r2SCAN+U gives Mn3Pd2F10 [No. 60] a largest atomic moment of 4.19 μB, a magnetisation of 0.00 T and a lead of parallel spins over the best other order of -77 meV per magnetic atom. r2SCAN+rVV10 gives RbMn2ScS4 [No. 67] a largest atomic moment of 4.06 μB, a magnetisation of 0.00 T and a lead of parallel spins over the best other order of -121 meV per magnetic atom. DFT (r2SCAN) gives CsGdZnTe3 [No. 63] a largest atomic moment of 7.02 μB, a magnetisation of 0.00 T and a lead of parallel spins over the best other order of -2 meV per magnetic atom. DFT (PBE) predicts that Y2Fe [No. 140] has a largest atomic moment of 1.76 μB, a magnetisation of 0.00 T, a size of the spin polarisation at Fermi level of 0.0 % and a lead of parallel spins over the best other order of -15 meV per magnetic atom. DFT (r2SCAN) gives spinel cobalt(II) chromite a largest atomic moment of 2.42 μB, a magnetisation of 0.49 T and a lead of parallel spins over the best other order of -83 meV per magnetic atom. In experiments on it, the saturation moment per atom is 0.01143 μB (normal cubic spinel, single crystal, magnetometry). r2SCAN+U gives GaCrV2O6 [No. 1] a largest atomic moment of 2.41 μB, a magnetisation of 0.00 T and a lead of parallel spins over the best other order of -14.4 meV per magnetic atom. DFT (r2SCAN) gives Ba3Mo2O5N2 [No. 139] a largest atomic moment of 0.37 μB, a magnetisation of 0.00 T and a lead of parallel spins over the best other order of -103 meV per magnetic atom. DFT (PBE) predicts that RbLa2FeTe5 [No. 140] has a largest atomic moment of 3.24 μB, a magnetisation of 0.00 T, a size of the spin polarisation at Fermi level of 0.0 % and a lead of parallel spins over the best other order of -69 meV per magnetic atom.